Calculated properties

DFT (r2SCAN) gives the hafnium nickel silicide Hf2NiSi (P21/m, #11) an elastic constant (C11) of 306 GPa, an elastic constant (C12) of 102 GPa, an elastic constant (C13) of 89.9 GPa, an elastic constant (C22) of 229 GPa, an elastic constant (C23) of 148 GPa and an elastic constant (C33) of 216 GPa.

DFT (r2SCAN) gives La3Ru2Au (P4/mmm) a states at the Fermi level of 0.36 per eV per atom.

DFT (r2SCAN) predicts that Ca2Pd6Sb3 (P-62m) has a plasma frequency of 3.00 eV, a rms Fermi velocity of 5.22 ×10⁵ m/s, a resistivity times mean free path of 30.6 ×10⁻¹⁶ Ω m², a lowest plasma frequency of 2.79 eV, a highest plasma frequency of 3.37 eV and a resistivity times mean free path along best axis of 22.0 ×10⁻¹⁶ Ω m².

r²SCAN+U gives FeAsO4 (iron(III) arsenate) (P3121, #152) a formation energy of -1.52 eV per atom. Measurements on FeAsO4 (P21/c) find a formation enthalpy of -899 kJ/mol (298.15 K, calorimetry).